| Compound | Symmetry | System | Functional | Remark | Result | measured |
|---|---|---|---|---|---|---|
| orthorhombic CN₂OSe₂ | P2₁2₁2₁ | under 2 GPa | HSE06+D3(BJ) | - | calculated Eg^dir 1.777 eV | - |
| Hf2RuPdAs2 | I-42d | - | evGW0@PBEsol | - | calculated Eg^dir 0.476 eV | - |
| Ag3CuAl4Te8 | P-4 | - | DFT (r2SCAN) | - | calculated Eg^dir 1.609 eV | - |
| cubic Ag₃PSe₄ | P4̄3m | - | hybrid DFT (HSE06) | doubtful | calculated Eg^dir 0.946 eV | - |
| trigonal Hf₂Zr₂SSe₇ | P3m1 | (0001)-plane biaxial strain: +3%, cell clamped out of plane | PBEsol0 | - | calculated Eg^dir 2.446 eV | - |
| cubic Sr₂AlNbO₆ (strontium aluminum niobium oxide) | Fm3̄m | +2.25% equibiaxial strain in (111) | DFT (PBEsol) | - | calculated Eg^dir 2.857 eV | - |
| hexagonal CsBrF₂ | P6₃/mmc | - | r2SCAN+D3(BJ) | - | calculated Eg^dir 3.713 eV | - |
| tetragonal MgZn₃Te₄ (magnesium zinc telluride) | P4̄m2 | - | r2SCANh | - | calculated Eg^dir 2.605 eV | MgZn3Te4 (alloy, F-43m): band gap = 2.4 eV (UV-vis-NIR transmittance) |
| orthorhombic tridymite (SiO₂) | C222₁ | +1% [100] uniaxial strain | MS-B86bl | - | calculated Eg^dir 6.248 eV | unstrained SiO2 (P42/mnm): optical gap = 8.75 eV (single crystal, 290 K, optical absorption threshold) |
| trigonal Cd₅Hg₃S₈ (cadmium mercury sulfide) | P3m1 | +0.8% equibiaxial strain in (112̄0) | hybrid DFT (HSE06) | - | calculated Eg^dir 1.190 eV | - |
| hexagonal CsPbGeO₃F | P6̄m2 | - | hybrid DFT (HSE06) | - | calculated Eg^dir 4.427 eV | - |
| thortveitite (Sc2Si2O7) | C2/m | - | HISS+SOC | - | calculated Eg^dir 7.583 eV | - |
| trigonal Sn₃Br₄I₂ | P3̄m1 | +1% equibiaxial strain in (0001) | MGGAC | - | calculated Eg^dir 2.378 eV | - |
| cinnabar-type HgSe | - | +3.6% shear, axes [112̄0] and [11̄00] | DD-r2SCANH | - | calculated Eg^dir 1.463 eV; median ħω of optical transitions 4.214 eV | unstrained HgSe (F-43m): band gap = 0.0 eV (zero-gap material) |
| Sb2Si3S9 | P63/m | -1% biaxial strain in the (0001) plane | TASK | - | calculated Eg^dir 2.939 eV | - |
| trigonal Mg₂PbCl₆ (magnesium lead chloride) | P3̄1m | (0001)-plane biaxial strain: +3%, cell clamped out of plane | DFT (r2SCAN) | - | calculated Eg^dir 4.668 eV | - |
| orthorhombic Pb₂ScBiSn₂O₉ | Cmmm | - | hybrid DFT (HSE06) | - | calculated Eg^dir 3.125 eV; median ħω of optical transitions 6.713 eV | - |
| ZrSe2 | - | sheet | DFT (r2SCAN) | - | calculated Eg^dir 1.458 eV | - |
| tetragonal Mg₃BN₃ | P4/mmm | +0.5% [001] uniaxial strain | DFT (LDA) | - | calculated Eg^dir 0.619 eV | - |
| tetragonal Hf₂Ni₂AlAs (hafnium nickel aluminum arsenide) | I4̄2d | +1% [001] uniaxial strain | DD-r2SCANH | - | calculated Eg^dir 0.852 eV | - |
| monoclinic IrTaO₄ (iridium tantalum oxide) | P2/c | - | hybrid DFT (HSE06) | - | calculated Eg^dir 2.237 eV; directionally averaged hole effective mass (harmonic mean) 1.509 mₑ | - |
| orthorhombic Bi₂Se₃ | Pnma | (001)-plane biaxial strain: +1.5%, cell clamped out of plane | evGW0@r2SCAN | doubtful: the step to a band edge, which was taken from another method's bands, may not hold here | calculated Eg^dir 1.465 eV | unstrained Bi2Se3 (tetradymite, R-3m): band gap = 0.27 eV (298 K) |
| trigonal InSnO₃ (indium tin oxide) | P3̄1m | -2.4% equibiaxial strain in (0001) | PBEsol+D3 | - | calculated Eg^dir 1.319 eV | - |
| Cu2ZnGa2S5 | Cm | +2.4% biaxial strain in the (010) plane, other dimensions held | DFT (r2SCAN) | - | calculated Eg^dir 0.621 eV | - |
| monoclinic BaSrPb₂Se₄ (barium strontium lead selenide) | P2/m | - | DFT (r2SCAN) | - | calculated Eg^dir 1.862 eV | - |
| triclinic C₈H₂₂N₂O₂₀ | P1̄ | under 1.5 GPa | DSH | doubtful: the cell's symmetry or starting geometry may have kept it from a lower structure | calculated Eg^dir 7.500 eV | C8H22N2O20 (P-1) at ambient pressure: optical gap = 4.01 eV |
| trigonal ZrMo₂Se₈ (zirconium molybdenum selenide) | P3̄m1 | - | HSEsol | - | calculated Eg^dir 0.678 eV | - |
| trigonal InGaSSe | P3m1 | - | rev-vdW-DF2 | - | calculated Eg^dir 0.374 eV | - |
| ScBi2SeS3Cl | Cm | -0.75% biaxial strain in the (001) plane | hybrid DFT (HSE06) | doubtful: a label or description may not fit the structure that was computed | calculated Eg^dir 2.897 eV; energy relative to the unstrained structure 1.220 meV atom⁻¹; direction-averaged in-plane stress σip (positive for tension) -0.810 GPa | - |
| BeRuSi | I4mm | - | r2SCAN0 | - | calculated Eg^dir 2.270 eV | - |
| orthorhombic FeS₂ (iron sulfide) | Pnnm | in the unit cell of FeSe₂ | hybrid DFT (HSE06) | - | calculated Eg^dir 2.726 eV | - |
| MgZnSeTe | R3m | - | evGW0@r2SCAN | - | calculated Eg^dir 2.095 eV | - |